Within r2SCAN meta-GGA, a Pt2Ni3Fe3(001) slab (Pmmm, No. 47) is found to have a specific surface energy of 2.46 J/m2.

Within r2SCAN+rVV10, InZnAsSe (R3m, No. 160) is found to have a D_calc of 5.44 g/cm3, a formation energy ΔE_cp relative to the most competing phases of 49 meV atom⁻¹ and a cohesive energy per atom of 3.06 eV atom⁻¹.

NaGeP (P63mc, No. 186) was studied in HSE06 hybrid DFT, where its calculated electronic band gap equals 1.10 eV.

Within r2SCAN meta-GGA, a Rh3SmSi2(21-31) slab (P6/mmm, No. 191) is found to have a specific surface energy of 1.86 J/m2.

Within r2SCAN meta-GGA, GaLiSe2 (I-42d, No. 122) is found to have a mean atomic volume of 23.4 Å³/atom. As measured, GaLiSe2 (Pna21) has a volume of 22.98 Å³/atom (diffraction).

Within HSE06 hybrid DFT, Na2CdGe2Se6 (Cc) is found to have a calculated smallest valence-to-conduction band separation at the same k-point of 2.45 eV.

a Zn11La(101) slab (I41/amd, No. 141) was studied in r2SCAN meta-GGA, where its specific surface energy equals 1.23 J/m2.

PbBaO3 (Pnma, No. 62) was studied in r2SCAN+rVV10, where its formation energy from the elements equals -1.87 eV atom⁻¹.

In3Ag2Sr3 (Cmcm, No. 63) was studied in r2SCAN meta-GGA, where its bulk modulus equals 39 GPa.

Within r2SCAN meta-GGA, WGeAs (C2/m, No. 12) is found to have a formation energy from the elements of -0.02 eV atom⁻¹.

Within r2SCAN meta-GGA, Zn3BeO4 (I-42m) is found to have a G of 61 GPa and a modulus of elasticity in tension of 162 GPa.

Within r2SCAN meta-GGA, InAg2Sc (Fm-3m, No. 225) is found to have a formation energy from the elements of -0.34 eV atom⁻¹.

Within r2SCAN+rVV10, InCu2Sr2 (R-3m, No. 166) is found to have a bulk modulus of 32 GPa.

Hg2SiO4 (Fddd, No. 70) was studied in HSE06 hybrid DFT, where its calculated smallest valence-to-conduction band separation at the same k-point equals 2.96 eV.

Within HSE06 hybrid DFT, BiLaO4 (C2/c, No. 15) is found to have a calculated smallest valence-to-conduction band separation at the same k-point of 2.73 eV, a D_calc of 7.74 g/cm3 and a formation energy ΔE_cp relative to the most competing phases of 36 meV atom⁻¹.

Within GGA-PBEsol, a Sn2Al2Ba3(001) slab (Immm, No. 71) is found to have a specific surface energy of 0.30 J/m2.

a B27-TiB(210) slab was studied in r2SCAN meta-GGA, where its specific surface energy equals 2.88 J/m2.

Within r2SCAN+rVV10, InMg2CuS4 (Pmn21, No. 31) is found to have a net magnetic moment μ of 0.00 μB per atom.

eta-Hf3N2 (R-3m, No. 166) (face: (1 1 0), rich: N) was studied in r2SCAN meta-GGA, where its γ_(110) (most stable termination, N-rich limit) equals 2.58 J/m2 and its work function of the most stable (110) termination in the N-rich limit equals 3.20 eV.

Bi5Ba3 (Fdd2, No. 43) was studied in GGA-PBEsol, where its net magnetic moment μ equals 0.00 μB per atom.

Within r2SCAN+rVV10, Hf2Gd2O7 (Fd-3m, No. 227) (remark: with most of the surface rearranged) is found to have an elongation of the Wulff shape of 1, an equilibrium morphology flatness of 1, a mean specific surface energy of the Wulff polyhedron of 1.54 J/m2, a formation energy at a particle size of 5 nm of -3.693 eV atom⁻¹ and a sphericity of the Wulff shape of 0.927.

Within r2SCAN meta-GGA, Ni2NdGe2 (I4/mmm, No. 139) is found to have a D_calc of 8.11 g/cm3, a formation energy ΔE_cp relative to the most competing phases of -46 meV atom⁻¹ and a DOS at the Fermi level of 0.67 per eV per atom.

Sc2BiS (R-3m) was studied in r2SCAN+rVV10, where its D_calc equals 6.34 g/cm3, its formation energy ΔE_cp relative to the most competing phases equals 88 meV atom⁻¹, its cohesive energy per atom equals 4.94 eV atom⁻¹ and its DOS at the Fermi level equals 0.51 per eV per atom.

SnTi3O8 (P2/m, No. 10) was studied in DD-r2SCANH with spin-orbit coupling, where its DD-r²SCANH E_g(min. direct) − E_g(fundamental) equals 0.00 eV.